DFT results

Crystal, Space group, System, Method, Remark, V/N [Å3/atom], experiment
Ni-Cu-Al compound NiCu₂Al, P2/m, +0.5% biaxial strain in the (001) plane, GGA-PBE, -, 12.2, -
VW3Ge2Si6, Cm, -2% biaxial strain in the (100) plane, PET-OMat-S (machine-learned potential), -, 13.5, -
PtCo₃SiGe₃, Pm, -, SevenNet-l3i5 (machine-learned potential), -, 13.8, -
MgZn₂PAs, P3m1, -, GGA-PBEsol, -, 17.9, -
InBNAs, P3m1, -, LDA, -, 13.9, -
zirconium platinum nickel silicide (ZrPt₂NiSi₄), Pm, -2.4% uniaxial strain along [001], GGA-PBEsol, -, 15.2, -
Y-Nb-Co-Au compound YNbCoAu, Amm2, at 6 GPa, GGA-PBEsol, -, 17.4, -
CdTiNSb, P3m1, -, GGA-PBE, -, 23.4, -
Zn3STe2, Cm, +3% biaxial strain in the (010) plane, Stillinger-Weber (force field), -, 26.4, -
Li4InGe, P-6m2, -, GGA-PBE, -, 17.3, -
barium zirconium titanium oxide (Ba₂ZrTiO₆), Pmm2, -, GGA-PBE, doubtful, 14.3, -
tetratantalum hafnium pentacarbide, R3̄m, -, PET-OMAD-S (machine-learned potential), -, 11.2, -
Si₂GeC, P6₃mc, +3% biaxial strain in the (0001) plane, GFN1-xTB (tight binding), -, 17.4, -
Ta-Al compound Ta₃Al₅, Pmmm, -, PET-OMAD-S (machine-learned potential), -, 16.0, -
Ag-Cd compound Ag₃Cd, P6₃/mmc, -, PET-MAD-S 1.6 (machine-learned potential), -, 18.0, -
AgCu3Ni2Sn2, R3m, at 5 GPa, PET-OMat-S (machine-learned potential), -, 14.1, -
Ga₂Al₃P₃As₂, Cm, -3% biaxial strain in the (100) plane, GGA-PBE, -, 21.0, -
hcp rubidium, -, -, GGA-PBE, -, 92.1, "Rb (Im-3m): volume 88.14 Å³/atom (77 K, diffraction)"
lanthanum yttrium lutetium oxide (La₂YLuO₆), Pm, -, SevenNet-0 (machine-learned potential), -, 15.5, -
titanium orthosilicate, P2, -1.5% biaxial strain in the (100) plane, GGA-PBEsol, -, 15.4, -
barium platinum germanide (BaPtGe), P2₁3, -, PET-OMat-S (machine-learned potential), -, 27.0, volume 25.59 Å³/atom (diffraction)
TiNb2Mo5, Cm, -0.8% biaxial strain in the (001) plane, r²SCAN, -, 16.1, -
TiVO4, P21/m, -, MACE-MPA-0+D3(BJ) (machine-learned potential), -, 16.7, -
rubidium aluminate, Fd3̄m, +0.8% biaxial strain in the (001) plane, RPBE, -, 17.3, unstrained RbAlO2 (Fd-3m): volume 15.47 Å³/atom (diffraction)